Formula	Space group	System	Theory	Volume [A^3/atom]	measured
body-centered cubic tantalum	-	-	DFT (PBEsol)	17.7	volume 18.01 Å³/atom (diffraction)
cubic NiAgIn$_{2}$	Fm-3m	-	PET-OMat-S (machine-learned potential)	18.1	-
orthorhombic NbIr	Pmma	-	r2SCAN meta-GGA	15.9	NbIr (P4/mmm): volume 15.65 Å³/atom (diffraction)
trigonal Ag$_{2}$CuTi	P3m1	-	PET-OMat-S (machine-learned potential)	16.2	-
trigonal Hf$_{2}$ZrC$_{2}$N	P-3m1	-	DFT (PBEsol)	12.1	-
iodargyrite (silver iodide)	-	-	CHGNet 0.3.0 (machine-learned potential)	36.5	volume 34.03 Å³/atom (diffraction)
Ag (silver)	-	-	DFT (PBE)	17.8	volume 17.05 Å³/atom (293 K, diffraction)
orthorhombic Al$_{2}$NP	Pmc2$_{1}$	-	WC	14.8	-
Cd2TeS	P-4m2	-	DFT (PBEsol)	29.2	-
orthorhombic SiGe	Pmma	-	Tersoff (force field)	21.3	-
Pt (platinum)	-	at 10 GPa	DFT (PBEsol)	14.5	Pt (Fm-3m) at ambient pressure: volume 15.08 Å³/atom (diffraction)
rocksalt tantalum carbide	-	at 12 GPa	DFT (PBEsol)	10.6	TaC (Fm-3m) at ambient pressure: volume 11.04 Å³/atom (diffraction)
InGaAsP3	P3m1	-	PET-OMAD-S (machine-learned potential)	22.4	-
trigonal NbTa$_{2}$C$_{3}$	P-3m1	-	PET-OMat-S (machine-learned potential)	11.3	-
hexagonal Be (beryllium)	P6$_{3}$/mmc	+1.2% uniaxial strain along [0001]	r2SCAN meta-GGA	8.0	unstrained Be (P63/mmc): volume 8.11 Å³/atom (diffraction)
ScInN2	R-3m	-	MACE-MPA-0 (machine-learned potential)	12.2	-
tetragonal GaAl$_{3}$Sb$_{4}$	I-42m	-	DFT (PBEsol)	29.2	-
2H-ScCuO$_{2}$	-	-	PET-MAD-S 1.6 (machine-learned potential)	12.7	volume 12.79 Å³/atom (250 K, diffraction)
trigonal GaAlP$_{2}$	P3m1	-1% biaxial strain in the (0001) plane	rev-vdW-DF2	20.3	-
TiMoN	P3m1	-	r2SCAN meta-GGA	12.1	-
Pd2GeSi	P4/mmm	-	r2SCAN meta-GGA	15.2	-
tetragonal KLiTe	P4/nmm	-	SCAN	29.9	volume 30.12 Å³/atom (diffraction)
trigonal Ta$_{3}$VC$_{2}$	P3m1	-	PET-OMat-S (machine-learned potential)	13.2	-
HfZr3Ni4Sn4	P-43m	-	DFT (PBEsol)	18.6	-